When InPbI₃ (Cmcm) is calculated with GGA-PBEsol, the mass density is 5.964 g cm⁻³, the average nearest-neighbor distance is 3.226 angstrom, the a-axis lattice constant is 4.566 angstrom, the unit cell dimension b is 14.77 angstrom, the length of lattice vector c is 11.61 angstrom and the ⟨dNN⟩ (In site, 8-fold coordination) is 3.579 angstrom.
When SnHfO₄ (Cmmm) is calculated with GGA-PBEsol, the mass density is 8.085 g cm⁻³, the average nearest-neighbor distance is 2.075 angstrom, the a-axis lattice constant is 6.780 angstrom, the unit cell dimension b is 6.835 angstrom, the length of lattice vector c is 3.202 angstrom and the ⟨dNN⟩ (Hf site, 6-fold coordination) is 2.079 angstrom.
When Th₃Pb₂ (P4/mbm) is calculated with r²SCAN, the mass density is 11.61 g cm⁻³, the average nearest-neighbor distance is 3.243 angstrom, the a-axis lattice constant is 8.568 angstrom, the length of lattice vector c is 4.327 angstrom and the average Pb-site bond length (first coordination sphere) is 3.206 angstrom.
When Cu2O (Pn-3m) (+1.6% biaxial strain in the (110) plane) is calculated with GGA-PBE, the mass density is 5.921 g cm⁻³, the average nearest-neighbor distance is 1.868 angstrom, the minimum first-shell distance around Cu is 1.867 angstrom, the maximum first-shell Cu–neighbour separation r_max is 1.872 angstrom and the strain perpendicular to the (110) plane is -2.792 %. As measured, unstrained Cu2O (Cu2O type, Pn-3m) has a density of 6.1 g/cm³ (293 K, X-ray density).
We ran DFT-LDA on GeSiS₂Se₂ (P1) (67% unlike-species pairs, P1 ordering) and found that its mass density is 3.869 g cm⁻³ and its average nearest-neighbor distance is 2.194 angstrom.
We ran GGA-PBEsol on Fe₃Pt₂Ni (P4/mmm) (remark: not the ground state) and found that its mass density is 13.33 g cm⁻³, its average nearest-neighbor distance is 2.490 angstrom, its a-axis lattice constant is 3.108 angstrom, its length of lattice vector c is 7.949 angstrom and its ⟨dNN⟩ (Pt site, 14-fold coordination) is 2.761 angstrom.
When ordered PdGe₀.₂₅Si₀.₇₅ (Pm) is calculated with GGA-PBE, the mass density is 7.837 g cm⁻³, the average nearest-neighbor distance is 2.473 angstrom, the a-axis lattice constant is 5.717 angstrom, the unit cell dimension b is 3.446 angstrom, the length of lattice vector c is 6.266 angstrom and the lattice parameter β (conventional cell) is 90.03 °.
When BaGaGeH (P3m1) is calculated with GGA-PBEsol, the mass density is 5.624 g cm⁻³, the a-axis lattice constant is 4.325 angstrom, the length of lattice vector c is 5.116 angstrom and the ⟨dNN⟩ (Ba site, 3-fold coordination) is 2.554 angstrom. As measured, BaGaGeH (P3m1) has a = 4.334, c = 5.189 Å (diffraction).